Calculated properties

Q: What does HSE06 hybrid DFT give for antiperovskite SnSc3C?
A: The DOS near EF (about ±0.2 eV) is 0.415 states/eV per atom.

Task: estimate the BEEF-vdW result for GaZnZr (C2/m, no. 12).
Answer: DOS near EF (about ±0.2 eV) 0.358 states/eV per atom

Task: estimate the LAK result for SnPt4 (I4/m, no. 87).
Answer: DOS near EF (about ±0.2 eV) 0.735 states/eV per atom

Q: What does HSE06 hybrid DFT give for SrPd2Zn (R-3m)?
A: The DOS near EF (about ±0.2 eV) is 0.277 states/eV per atom and the mean magnitude of the group velocity on the Fermi surface is 8.638 10⁵ m/s.

Q: What does vdW-DF-cx give for SnGeSi (Imm2, no. 44)?
A: The DOS near EF (about ±0.2 eV) is 0.472 states/eV per atom and the mean magnitude of the group velocity on the Fermi surface is 11.57 10⁵ m/s.

Q: What does DFT (PBEsol) give for YGeTe (P4/nmm, no. 129)?
A: The DOS near EF (about ±0.2 eV) is 0.514 states/eV per atom, the Voigt–Reuss–Hill shear modulus is 41.14 GPa, the modulus of elasticity (Hill average) is 102.3 GPa, the C11 is 122.2 GPa, the C12 is 44.47 GPa and the C13 is 42.51 GPa.

Q: What does vdW-DF-cx give for NbTiC (Pmmn)?
A: The DOS near EF (about ±0.2 eV) is 0.611 states/eV per atom.

Q: What does DFT (PBEsol) give for TiNi martensite (ε_[100] = +1%, uniaxial)?
A: The DOS near EF (about ±0.2 eV) is 0.698 states/eV per atom, the mean magnitude of the group velocity on the Fermi surface is 2.129 10⁵ m/s, the strain energy is 0.636 meV atom⁻¹ and the axial stress under uniaxial loading (tensile positive) is 1.113 GPa.

Q: What does r2SCAN meta-GGA give for In2Ga2NAs3 (R3m)?
A: The DOS near EF (about ±0.2 eV) is 0.116 states/eV per atom.

Q: What does DFT (PBEsol) give for Au2Ag3 (C2/m)?
A: The DOS near EF (about ±0.2 eV) is 0.258 states/eV per atom, the Voigt–Reuss–Hill shear modulus is 35.54 GPa, the modulus of elasticity (Hill average) is 98.33 GPa, the Poisson's ratio (Hill) is 0.383, the longitudinal sound velocity vl (polycrystalline) is 3.634 km s⁻¹ and the isotropic aggregate VS is 1.582 km s⁻¹.

When Al (Fm-3m) is measured, the plasma energy is 15.3 eV (Drude fit to optical data) and the product of resistivity and mean free path is 7.6 10⁻¹⁶ Ω m² (single crystal, by Fuchs' model, residual resistivity against thickness).
Task: estimate the DFT (PBEsol) result for fcc Al.
Answer: DOS near EF (about ±0.2 eV) 0.383 states/eV per atom, mean magnitude of the group velocity on the Fermi surface 14.87 10⁵ m/s, unscreened plasma energy averaged over polarisation directions 12.41 eV and orientation-averaged ρλ product 5.076 10⁻¹⁶ Ω m²

Q: What does r2SCAN meta-GGA give for B2NAs (R3m, no. 160)?
A: The DOS near EF (about ±0.2 eV) is 0.035 states/eV per atom.

Q: What does r2SCAN meta-GGA give for MnCrNb2 (Fm-3m, no. 225) (ε_[001] = +2%, uniaxial)?
A: The DOS near EF (about ±0.2 eV) is 0.830 states/eV per atom, the mean magnitude of the group velocity on the Fermi surface is 3.940 10⁵ m/s, the strain energy is 5.935 meV atom⁻¹ and the axial stress under uniaxial loading (tensile positive) is 6.583 GPa.

Task: estimate the r2SCAN meta-GGA result for MoWHfTa (F-43m, no. 216) (fixed TaNbWMo cell).
Answer: DOS near EF (about ±0.2 eV) 1.057 states/eV per atom, mean magnitude of the group velocity on the Fermi surface 5.938 10⁵ m/s, unscreened plasma energy averaged over polarisation directions 8.421 eV and orientation-averaged ρλ product 4.939 10⁻¹⁶ Ω m²

Q: What does DFT (PBEsol) give for SnGe2 (Imm2, no. 44)?
A: The DOS near EF (about ±0.2 eV) is 0.051 states/eV per atom.

Q: What does AM05 give for GaPTe2 (R-3m, no. 166)?
A: The DOS near EF (about ±0.2 eV) is 0.247 states/eV per atom and the mean magnitude of the group velocity on the Fermi surface is 5.865 10⁵ m/s.

Q: What does r2SCAN+SOC give for AlRu3Ti2 (Cmmm, no. 65)?
A: The DOS near EF (about ±0.2 eV) is 0.461 states/eV per atom.

Task: estimate the r2SCAN+D3(BJ)-ATM result for NbZr2N (P6_3/mmc, no. 194).
Answer: DOS near EF (about ±0.2 eV) 0.837 states/eV per atom

Task: estimate the HSE12s result for TiSc2N3 (Immm, no. 71).
Answer: DOS near EF (about ±0.2 eV) 0.187 states/eV per atom

Q: What does r2SCAN+SOC give for Al2PtV (P4/mmm, no. 123)?
A: The DOS near EF (about ±0.2 eV) is 0.587 states/eV per atom and the mean magnitude of the group velocity on the Fermi surface is 3.691 10⁵ m/s.

Task: estimate the rSCAN result for Pt4CuIr (I422, no. 97) (fixed IrCuAl4 cell).
Answer: DOS near EF (about ±0.2 eV) 1.081 states/eV per atom

Q: What does DFT (PBEsol) give for CsO3 (P21) (on the lattice of RbO3)?
A: The DOS near EF (about ±0.2 eV) is 0.991 states/eV per atom.

Q: What does r2SCAN+SOC give for RuPt (P4/mmm)?
A: The DOS near EF (about ±0.2 eV) is 1.336 states/eV per atom.

Q: What does DFT-LDA give for PtMo2Ti (P4_2/mmc, no. 131)?
A: The DOS near EF (about ±0.2 eV) is 1.265 states/eV per atom.